Mn2Rh4Ir3 (C2/m)
functional: r²SCAN
energy of formation: -0.21 eV/atom

CuScOTe (P4/nmm)
functional: r²SCAN
energy of formation: -1.83 eV/atom

Mg6Ir5Zn (Cmmm)
functional: r²SCAN
energy of formation: -0.33 eV/atom

Li2BaPH (Cmcm)
functional: r²SCAN
energy of formation: -0.88 eV/atom

Sr4GaON3 (Pbca)
functional: r²SCAN
energy of formation: -1.22 eV/atom

Hg3BrF (Imm2)
functional: r2SCAN+rVV10
energy of formation: -0.65 eV/atom

CrF5 (Pnma)
functional: r2SCAN+U+rVV10
energy of formation: -2.27 eV/atom
lab value: CrF5 (Pbcm): formation enthalpy = -1244 kJ/mol, or -2.149 eV per atom (give or take 0.021, at 298 K, from gas-phase and heterogeneous equilibria)

BiMoO4Br (C2/m)
functional: r²SCAN
energy of formation: -1.70 eV/atom

Y6Si2BiTe3 (C2/m)
functional: r2SCAN+rVV10
energy of formation: -1.35 eV/atom

TlNi(CO3)2 (R-3)
functional: r2SCAN+U
energy of formation: -1.34 eV/atom

Sr2PdSi (Amm2)
functional: r²SCAN
energy of formation: -0.60 eV/atom

Cs3Sm2TmSe6 (C2/m)
functional: r2SCAN+rVV10
energy of formation: -2.03 eV/atom

Y3MgIn2 (P4/mmm)
functional: r²SCAN
energy of formation: -0.47 eV/atom

Cd2Re2O7 (Fd-3m)
functional: r²SCAN
energy of formation: -1.55 eV/atom

TiPdZnIn (F-43m)
functional: r²SCAN
energy of formation: -0.38 eV/atom

La3Ga2Ge4 (C2/m)
functional: r²SCAN
energy of formation: -0.80 eV/atom

ScNi8Au3 (R3m)
functional: r²SCAN
energy of formation: -0.11 eV/atom

Rb3CeSc2Se6 (C2/m)
functional: r2SCAN+rVV10
energy of formation: -1.90 eV/atom

YRhGe (Cmcm)
functional: r²SCAN
energy of formation: -1.02 eV/atom

Ba2CaH6 (P-3m1)
functional: r²SCAN
energy of formation: -0.60 eV/atom

Y2HfCo9 (R-3m)
functional: r²SCAN
energy of formation: -0.07 eV/atom

ScVFe4 (F-43m)
functional: r²SCAN
energy of formation: -0.10 eV/atom

ScZr12In3 (P4/mmm)
functional: r²SCAN
energy of formation: -0.20 eV/atom

La2Rh2Au (P4/mbm)
functional: r²SCAN
energy of formation: -0.78 eV/atom